Simulation summary

crystal & symmetry & system & measured & method & remark & result \\
\hline
NiRuCu3 & Imm2 & - & - & SevenNet-l3i5 (machine-learned potential) & - & formation energy 0.1 eV atom⁻¹ \\
AgCu4NiSn2 & Pm & +2% biaxial strain in the (010) plane, other dimensions held & - & r²SCAN & - & near-Fermi-level density of states (DOS, window half-width ≈ 0.2 eV) 0.383 states/eV per atom; strain energy E_s 8.008 meV/atom; average of the two in-plane principal stresses (tension taken as positive) 4.372 GPa \\
MgLi2SiS4 & I-42m & - & - & GGA-PBEsol & - & min. optical phonon freq. at Γ (imag. as negative) 110.7 cm⁻¹; average high-frequency dielectric constant 4.317; long-wavelength index of refraction (isotropic average) 2.078; optical anisotropy Δn (n_e − n_o) -0.024 \\
magnesium pyrophosphate & No. 14 & - & Mg2P2O7 (C2/m): volume 10.69 Å³/atom (diffraction) & GGA-PBEsol & - & atomic volume 11 Å³ per atom \\
CuCrSnSe4 & No. 74 & - & - & r²SCAN & - & atomic volume 22 Å³ per atom \\
Zr4B3C & No. 221 & - & - & GGA-PBEsol & - & reflectance at 589 nm 47.24 %; extinction coefficient k at 193 nm 1.999 \\
Ba2Sr2Zn & No. 139 & - & - & r²SCAN & - & near-Fermi-level density of states (DOS, window half-width ≈ 0.2 eV) 1.172 states/eV per atom \\
Ca3SiN3 & No. 148 & on the lattice of Sr3SiN3 & - & PBEsol+D3(BJ) & - & hole effective mass (harmonic mean over directions) 0.716 mₑ \\
ordered YSc0.5Ga0.5N2 & No. 65 & on the lattice of Y2ScInN4 & - & GGA-PBEsol & - & Debye temperature from elastic constants 499.3 K \\
ε-dititanium nitride & - & -4.5% uniaxial strain along [001], other dimensions held & - & PET-OMat-S (machine-learned potential) & - & strain energy E_s 33.85 meV/atom; uniaxial stress (tension positive) -20.56 GPa \\
Mg2TeSO8 & P-4m2 & - & - & HSE & - & formation energy -1.8 eV atom⁻¹ \\
C8H8N2O2 & No. 15 & at 4.5 GPa & C8H8N2O2 (C2/c) at ambient pressure: volume 9.38 Å³/atom (133 K, diffraction) & rVV10 & - & atomic volume 8 Å³ per atom \\
HfNiCuAl & No. 164 & - & - & DFT-LDA & doubtful: it includes the strain energy of another functional's geometry & formation energy -0.5 eV atom⁻¹ \\
Ti5Li3 & P4/mmm & - & - & r²SCAN & - & bulk modulus B_0 47 GPa \\
Ni4CuIn & No. 216 & - & - & r²SCAN & without LO-TO splitting & ω_max(Γ) 395 cm⁻¹ \\
GaBN2 & P3m1 & -1% biaxial strain in the (0001) plane & - & DFT-LDA & - & calculated smallest direct gap 3.299 eV \\
Ir5Ni7 & P3m1 & - & - & GGA-PBEsol & - & density ρ 15.52 g cm⁻³; nearest-neighbor distance averaged over all atoms 2.507 angstrom; unit cell dimension a 2.639 angstrom; c lattice constant 24.33 angstrom; average nearest-neighbor distance at the 12-coordinate Ni site 2.572 angstrom \\
urea (CH4N2O) & P-421m & at 3 GPa & - & rVV10 & - & hole effective mass (harmonic mean over directions) 4.347 mₑ \\
Sc3AlO & No. 221 & +3% biaxial strain in the (111) plane, other dimensions held & - & r²SCAN-L & - & calculated electronic band gap 0.0 eV \\
Ge3Si2C & P3m1 & at 2 GPa & - & MACE-MPA-0 (machine-learned potential) & - & atomic volume 18 Å³ per atom \\
Ba2Sc3GaO8 & No. 143 & on the lattice of Ba2Al3GaO8 & - & HSE & - & calculated smallest direct gap 5.236 eV \\
C6H5N3OS & No. 4 & - & - & HSE06+D3(BJ) & - & calculated electronic band gap 3.5 eV \\
LaMoN3 & P21/m & -1% biaxial strain in the (001) plane & - & r²SCAN & - & atomic volume 17 Å³ per atom \\
zinc metastannate & No. 38 & - & - & SevenNet-0 (machine-learned potential) & - & bulk modulus B_0 79 GPa \\